formula; symmetry; case; method; remark; result; lab value
epsilon-iron monosilicide; P213; -; MN12-SX; -; calculated electronic band gap 1.9 eV; band gap 0.06 eV (cubic, single crystal, electrical resistivity)
MgSnSe2; P63mc; under uniaxial strain of -0.8% in the [1-100] direction; rVV10; without LO-TO splitting; ω_max(Γ) 294 1/cm; -
In2Ge2Te7; Fd-3m; -; LDA; -; electronic DOS in a window of about ±0.4 eV centered on the Fermi energy 0.867 states/eV per atom; -
Ge4TeSe3; R3m; -; LDA; -; heat of formation -0.2 eV atom⁻¹; -
CGe4Si; P3m1; -; r2SCAN; -; electronic DOS in a window of about ±0.2 eV centered on the Fermi energy 0.072 states/eV per atom; -
GaCuPdBa; R3m; -; r²SCAN+SOC; -; heat of formation -0.5 eV atom⁻¹; -
titanium dioxide(B); C2/m; +1.5% [001] uniaxial strain, lateral dimensions fixed; HSE06; -; calculated lowest direct band-gap energy E_dir 4.542 eV; unstrained TiO2 (anatase, I41/amd): smallest direct gap 3.98 eV (experiment quoted from earlier work)
Pd2LaCaAs2; P-3m1; under uniaxial strain of +3.6% in the [11-20] direction; PET-OMat-S (machine-learned potential); -; "strain energy 7.685 meV atom⁻¹; uniaxial stress (tension positive) 3.300 GPa"; -
SnHgCuAgTe4; I-4; 8 GPa; PBEsol; -; calculated electronic band gap 0.0 eV; -
Co4Cu3Ge2; P-3m1; -; MACE-MPA-0 (machine-learned potential); -; heat of formation 0.0 eV atom⁻¹; -
V3Zr; Fm-3m; -; PBEsol; without LO-TO splitting; ω_max(Γ) 236 1/cm; -
NbWS2Se2; R3m; -; rVV10; -; average volume per atom 21 A^3/atom; -